1. Ta2WMo3 (Amm2), (010) surface, 9.2 Å film: GGA-PBE work function 4.61 eV
2. NbWSi₄, film, in (010) orientation,, ~12 Å thick ({001} of the parent tetragonal lattice), outermost Si replaced by Ge: GGA-PBE work function 4.34 eV
3. CaZrSi2, (010) film, about 8 Å thick (on the ordered crystal's own axes), with Ba for the outermost Ca: GGA-PBE work function 2.84 eV
4. marcasite-type NiSb₂, (0 1 0) slab, 6.4 Å slab: GGA-PBE work function 4.36 eV
5. La2BiO2 (I4/mmm), (100) surface, 4.1 Å film: GGA-PBE work function 3.53 eV
6. AgSiF₆ (P-1), 2D sheet, 2-layer stack: PBE+D3(BJ) work function 8.72 eV
7. ZrTa₄C₅ (C2/m), (1 0 0) slab, 18.3 Å slab: r²SCAN work function 4.47 eV; vs experimental value: Ta0.8Zr0.2C (alloy): work function = 4.01 eV (polycrystal, 1800 K, effective work function for A = 120 A/cm2/K2, vacuum hot-pressed, thermionic emission)
8. Cu, film, in (001) orientation,, thickness of about 7 Å, with substitution of the outermost Cu by Sb: GGA-PBEsol work function 3.10 eV
9. Td-TaIrTe₄, 2D sheet, 2-layer stack: GGA-PBE work function 4.16 eV
10. LaCu2 (P6/mmm), (10-11) surface, 13.2 Å film: GGA-PBEsol work function 3.24 eV
11. LiRhAl₂ (Fm-3m), (1 1 0) slab, 10.6 Å slab: GGA-PBEsol work function 4.35 eV
12. W, film, in (110) orientation,, thickness of about 11 Å, with substitution of the outermost W by Au: GGA-PBEsol work function 5.15 eV
13. cubic PdSe₂, (1 1 1) slab, 7.3 Å slab: r²SCAN work function 5.65 eV; vs experimental value: PdSe2 (puckered pentagonal layered, Pbca): work function = 4.88 eV (film, 20 layers, Kelvin probe force microscopy)
14. TiSnS4 (P2/m), sheet, 2 layers: rev-vdW-DF2 work function 6.47 eV
15. PtPdGeSi (Pmn21), (100) surface, 3.6 Å film: r²SCAN work function 4.94 eV
16. CuAl₃ (P-3m1), (10-10) slab, 9.6 Å slab: GGA-PBEsol work function 4.09 eV
17. MoN, film, in (11-20) orientation,, thickness of about 7 Å, with substitution of the outermost Mo by V: GGA-PBE work function 3.92 eV
18. Fe₃CoPdNi (Cm), (0 1 0) slab, 5.4 Å slab: r²SCAN work function 4.63 eV
19. Heusler FeCo₂Ge, (1 1 0) slab, 6.0 Å slab: GGA-PBEsol work function 4.85 eV
20. hcp Pt (P6₃/mmc), (11-20) slab, 6.9 Å slab: GGA-PBE work function 4.99 eV; vs experimental value: Pt (phase not stated): work function = 5.7 eV (STM tip)
21. ReSTe (F-43m), (001) surface, 10.0 Å film: GGA-PBE work function 4.49 eV
22. Ta2NbRu3 (P4/mmm), (110) surface, 6.5 Å film: PW91 work function 4.28 eV
23. PdAl, film, in (110) orientation,, around 9 Å in thickness: GGA-PBEsol work function 4.83 eV
24. Fe₄Ni, film, in (100) orientation,, approx. thickness: 12 Å, orientation: {211} (parent cubic basis), substitution: Ru for outermost Fe: r²SCAN (remark: doubtful) work function 4.60 eV
25. Nb₂W (Fmmm), (0 0 1) slab, 20.6 Å slab: optB86b-vdW work function 4.66 eV
26. EuGe2-type BaSi₂, (11-20) slab, 6.1 Å slab: r²SCAN work function 3.27 eV
27. ZrCuSiP (P4/nmm), (1 0 0) slab, 5.3 Å slab: r²SCAN work function 4.69 eV
28. Ge₄H, 2D sheet, outermost H replaced by Br: GGA-PBEsol work function 5.08 eV
29. ZrSnS₂Se₂, neutral Va_S defect in a sheet, 36 atoms per supercell: r²SCAN work function 5.51 eV
30. MnP, (100) film, about 8 Å thick, with B for the outermost P: LDA work function 4.90 eV
31. ZrSiTe (P4/nmm), (1 0 0) slab, 3.7 Å slab: HSE work function 4.38 eV
32. WC-type MoP, (11-20) slab, 9.7 Å slab: GGA-PBE work function 4.57 eV